At the TPSS level, TaNbMo<sub>2</sub>As<sub>4</sub> [Pm, #6] (1 + 1 superlattice) shows a density of states within about 0.4 eV of the Fermi level of 0.553 states/eV per atom. According to PBEsol, In<sub>2</sub>Al<sub>2</sub>P<sub>2</sub>BiSb [Pm, #6] (1 + 1 superlattice) (remark: doubtful: it includes the strain energy of another functional's geometry) has a formation energy of -0.04 eV/atom. At the HSE06@PBE level, a 2D sheet of InGaS<sub>2</sub> (remark: doubtful) shows an ionization energy of 6.73 eV. At the LDA level, AlInMnNi [P4mm, #99] (1 + 1 superlattice) shows a computed band gap of 0.00 eV. According to r²SCAN, NiPd [P-6m2] (1 + 1 superlattice) has a density of states within about 0.4 eV of the Fermi level of 1.500 states/eV per atom, a spin polarisation near the Fermi level of -80.03 % and a largest spin moment on one atom of 0.919 μB. According to rev-vdW-DF2, a 2D sheet of vanadium ditelluride has a lattice constant a of 3.574 Å, a mean distance to the nearest neighbour of 2.707 Å and a height between the outermost atoms of 3.505 Å. According to LDA, BaCaNb<sub>2</sub>O<sub>6</sub> [Amm2, #38] (remark: doubtful: it includes the strain energy of another functional's geometry) has a formation energy of -3.19 eV/atom. At the PBEsol level, A-type Y2O3 [P-3m1] shows a volume of 13.2 Å³/atom. When Y2O3 (Ia-3) is measured, the volume is 14.89 Å³/atom (diffraction). At the r²SCAN level, SrSeS [Cmmm, #65] (1 + 1 superlattice) shows a hole mass (harmonic mean over directions) of 0.817 m_e. At the PBE+D3(BJ)+SOC level, a sheet of Sb2Te3 shows an electron affinity of 4.38 eV. At the RPBE level, CoNiCu2 [P4mm] shows a density of states within about 0.4 eV of the Fermi level of 0.823 states/eV per atom, a spin polarisation near the Fermi level of -59.11 % and a largest spin moment on one atom of 1.756 μB. According to PBE, LaYLuAlO<sub>6</sub> [R3, #146] (1 + 1 superlattice) has a hole mass (harmonic mean over directions) of 2.390 m_e. According to PBEsol, CsKSn2P2 [P3m1] (1 + 1 superlattice) has a hole mass (harmonic mean over directions) of 0.349 m_e. According to MACE-MPA-0 (machine-learned potential), Mg<sub>2</sub>AuAgCd<sub>2</sub> [P-6m2, #187] has an elastic constant C11 of 88.26 GPa, an elastic constant C12 of 91.81 GPa, an elastic constant C13 of 28.81 GPa, an elastic constant C33 of 96.49 GPa, an elastic constant C44 of 8.76 GPa and a highest zone-centre vibration of the computed cell of 263.8 cm⁻¹. According to PET-OMat-S+D3(BJ) (machine-learned potential), HfZrS<sub>4</sub> [P-3m1, #164] (2 + 2 superlattice) has a volume of 21.7 Å³/atom. According to PBE, NaAgCl<sub>2</sub> [P4/mmm, #123] (1 + 1 superlattice) has a formation energy of -1.21 eV/atom. At the rev-vdW-DF2 level, a 2D sheet of iron(II) bromide shows a density of states within about 0.2 eV of the Fermi level of 0.940 states/eV per atom, a spin polarisation near the Fermi level of -100 % and a largest spin moment on one atom of 3.452 μB. At the PBEsol level, NbWCN [Pmm2, #25] shows a volume of 10.5 Å³/atom. According to HSE06@PBE, a 2D sheet of tungsten diselenide (two layers, parallel, Se over W) has a computed band gap of 1.77 eV. According to PBEsol+D3(BJ)+SOC, a 2D sheet of copper(I) iodide (two layers, parallel, I over I) has an ionization energy of 4.42 eV. According to HSE03, a two-dimensional crystal of SSb2SeTe (2L, parallel, top-layer Te over bottom-layer Se) (remark: doubtful) has an ionization energy of 6.01 eV. According to PET-MAD-S 1.6 (machine-learned potential), ordered Hf0.5Ti0.5W0.5Mo0.5Si2 [Pmm2] (superlattice, 1/1 stacking) has a formation energy of -0.25 eV/atom. According to MACE-MPA-0 (machine-learned potential), Ni<sub>4</sub>GaGeAl<sub>2</sub> [P4/mmm, #123] (1 + 1 superlattice) (remark: doubtful: it relaxed to a cell whose proportions differ from the given one's by over 8%) has a volume of 12.3 Å³/atom. At the PBE level, Ta2ScLaO8 [Cm, #8] (remark: doubtful: it includes the strain energy of another functional's geometry) shows a formation energy of -3.15 eV/atom. At the PBE level, CoNiSi2Ge2 [P4mm] (1 + 1 superlattice) shows a volume of 14.2 Å³/atom. At the HSE06@PBE level, a 2D sheet of Hf<sub>2</sub>N<sub>2</sub>IBr (two layers, parallel, I over Hf) (remark: doubtful) shows an electron affinity of 4.30 eV. According to AM05, Ti4CN [I-4m2] has a formation energy of -1.12 eV/atom. According to HSE06@PBE, CdZnTeSe [R3m, #160] has a computed band gap of 1.54 eV. According to rev-vdW-DF2, TiMo<sub>2</sub>RuCN [Imm2, #44] (1 + 1 superlattice) (remark: doubtful: it includes the strain energy of another functional's geometry) has a formation energy of -0.38 eV/atom. At the PET-OMat-S (machine-learned potential) level, Th<sub>2</sub>Sn<sub>3</sub>Bi<sub>3</sub> [R-3m, #166] (1 + 1 superlattice) shows a bulk modulus of 61 GPa. At the PBEsol level, ZnCdHg<sub>2</sub>S<sub>4</sub> [Pm, #6] (1 + 1 superlattice) (remark: doubtful: the gap is so narrow that the bands may be inverted) shows a mean electron effective mass of 0.05 m_e. According to HSE06, a 2D sheet of indium monosulfide (two layers, turned 180°, S over In) has a computed band gap of 2.30 eV.